We ran PET-OMat-S (machine-learned potential) on orthorhombic TaCu3S2Te2 [Cmm2, no. 35] and found that its atomic volume is 23.9 A^3/atom. When orthorhombic Al2Pt2Co [Imm2, no. 44] is calculated with EAM (force field), the atomic volume is 14.5 A^3/atom. We ran PBEsol on trigonal GaIn3N3As [P3m1, no. 156] and found that its atomic volume is 17.0 A^3/atom. When rhombohedral Pb3Ba [R-3m, no. 166] is calculated with PBEsol, the atomic volume is 32.5 A^3/atom. We ran PBEsol on tetragonal Cd2ZnF2Br4 [I4/mmm, no. 139] and found that its atomic volume is 29.3 A^3/atom. When orthorhombic Ta2O5 (tantalum(V) oxide) [Cmmm, no. 65] is calculated with r2SCAN+D3(BJ)-ATM, the atomic volume is 13.7 A^3/atom. When Ta2O5 (Pmmm) is measured, the volume is 12.73 Å³/atom (diffraction). When hexagonal ordered AlAs0.25P0.75 [P63mc, no. 186] is calculated with PET-OMat-S (machine-learned potential), the atomic volume is 21.5 A^3/atom. We ran PBEsol on tetragonal TiLi2GeO5 [P4/nmm, no. 129] and found that its atomic volume is 10.7 A^3/atom.